Formula  Symmetry  Case  Method  Remark  Result  expt.
Fe4TiGeO8  I-4m2, #119  -  PBE+U  -  highest spin magnetic moment among all atomic sites 3.730 Bohr magnetons  -
PtPdS4  P21/c, #14  -  rev-vdW-DF2  -  enthalpy of formation -0.4 eV/atom  -
LiLa2FeO6  R-3, #148  +1.2% (0001) biaxial strain  r2SCAN  -  strain along the (0001) plane normal -0.733 %  -
Zr2Fe3Ge  P63/mmc  spins alternating (0001) planes  PBE  -  density of electronic states g(E) within roughly 0.4 eV on either side of the Fermi level 0.760 states/eV per atom; highest spin magnetic moment among all atomic sites 1.697 Bohr magnetons; relative energy vs. the run started from ferromagnetic order 14.47 meV per Fe atom  -
W3Mo  P-1, #2  -  PBEsol  -  volumetric mass density 17.23 g/cc; mean nearest-neighbour distance 2.724 angstrom; a 5.223 angstrom; length of lattice vector b 5.223 angstrom; length of lattice vector c 5.450 angstrom  -
ZrN  P63/mmc  +1.5% biaxial strain in the (0001) plane  PET-MAD-S 1.6 (machine-learned potential)  -  volume per atom 12 Å^3/atom  unstrained ZrN (Fm-3m): volume 11.99 Å³/atom (diffraction)
Nb5N6  P63/mcm, #193  -1.6% (10-10) biaxial strain  PBE  -  length of lattice vector c 10.24 angstrom; volumetric mass density 7.564 g/cc; mean nearest-neighbour distance 2.131 angstrom; d_min(Nb–first shell) 2.116 angstrom; distance from Nb to its farthest first-shell neighbor 2.199 angstrom; strain along the (10-10) plane normal 1.146 %  unstrained Nb5N6 (P63/mcm): a = 5.193, c = 10.38 Å (diffraction)
KLaHf2O6  Pmm2, #25  -  PBE  -  hole conductivity effective mass (directional harmonic mean) 1.664 m₀  -
Ti2SiGe  Pmmm  -  PBEsol  without LO-TO splitting  ω_max(Γ) 367 cm-1  -
AuCu2Sn3  Cm, #8  -0.75% (001) biaxial strain  MACE-MPA-0 (machine-learned potential)  -  E_strain 0.649 meV atom⁻¹; mean in-plane stress (negative in compression) -0.668 GPa  -
IrCoAl2  Fm-3m  -1% uniaxial strain along [111]  PBEsol  -  density of electronic states g(E) within roughly 0.2 eV on either side of the Fermi level 0.383 states/eV per atom; mean Fermi velocity ⟨v_F⟩ 3.643 10⁵ m/s; E_strain 1.400 meV atom⁻¹; σ (uniaxial, tension positive) -3.577 GPa  -
Fe2Pt3  R-3m, #166  antiferromagnetic order between adjacent (11-20) planes  PW91  -  magnetic moment per atom 0.0 μB/atom  -
Hf3SnO8  P-4m2, #115  at a pressure of 2 GPa  PBE  -  calculated energy gap 2.7 eV  -
Cd4HgSe5  P3m1  +2.4% biaxial strain in the (0001) plane  LDA  -  calculated energy gap 0.0 eV  -
HfZrTa3NbC6  Cm  +1.5% uniaxial strain along [001]  SevenNet-0 (machine-learned potential)  -  E_strain 2.497 meV atom⁻¹; σ (uniaxial, tension positive) 4.558 GPa  -
rutile NiF2  P42/mnm, #136  -  RPBE  not the ground state  volume per atom 12 Å^3/atom  volume 11.11 Å³/atom (diffraction)
BaCaHf2O6  Fm-3m, #225  -  SevenNet-0 (machine-learned potential)  -  bulk modulus B_0 166 GPa  -
K4Cl3Br  R-3m, #166  -  PBE+D3  without LO-TO splitting  ω_max(Γ) 182 cm-1  -
TiNbAl6  C2/m, #12  +2% (100) biaxial strain  rev-vdW-DF2  -  volume per atom 16 Å^3/atom  -
Cu3BrI2  Cc, #9  -  vdW-DF  -  enthalpy of formation -0.5 eV/atom  -
ZrOSe  I-4m2, #119  lattice fixed to that of ZrOS  PBEsol  -  mean nearest-neighbour distance 2.257 angstrom; avg. NN distance at the Se site (3 neighbors) 2.457 angstrom  -
TaN  P63/mmc, #194  lattice fixed to that of ZrN  PBE  -  density of electronic states g(E) within roughly 0.2 eV on either side of the Fermi level 0.284 states/eV per atom  -
EuCdZnP2  P3m1, #156  +3% (11-20) biaxial strain  PW91  doubtful  density of electronic states g(E) within roughly 0.2 eV on either side of the Fermi level 0.273 states/eV per atom; spin polarisation in the vicinity of the Fermi level 85.69 %  -
LaSc2RuO6  R3  +4.5% shear strain between [0001] and [1-100]  PET-OMat-S (machine-learned potential)  -  E_strain 3.887 meV atom⁻¹; shear stress σ_s 2.116 GPa  -
AgAu2Sn  Pmm2, #25  +3.6% strain along [010], no Poisson relaxation  r2SCAN+rVV10  -  density of electronic states g(E) within roughly 0.2 eV on either side of the Fermi level 0.288 states/eV per atom  -
VMn2Sn  Fm-3m  -  MACE-MPA-0 (machine-learned potential)  -  volume per atom 14 Å^3/atom  -
K2MnAs2O7  P-421m, #113  -  PBE+U  -  highest spin magnetic moment among all atomic sites 4.600 Bohr magnetons  -
BaLaTi2O6  Fm-3m, #225  +3.38% shear deformation between [001] and [110]  PBE  -  density of electronic states g(E) within roughly 0.2 eV on either side of the Fermi level 0.249 states/eV per atom  -
Cd4S2SeTe  Pm, #6  -  PBE+D3(BJ)  doubtful: the gap is so narrow that the bands may be inverted  hole conductivity effective mass (directional harmonic mean) 0.173 m₀  -
Cd3HgS2Se2  Pmm2, #25  -0.75% (100) biaxial strain  PBE+D3(BJ)  -  m_e* 0.05 m₀  -
SrSc2B2O7  R32, #155  -  r2SCAN  -  m_e* 0.62 m₀  -
CaMg4Ta  P-6m2  -  MACE-MPA-0 (machine-learned potential)  without LO-TO splitting  ω_max(Γ) 318 cm-1  -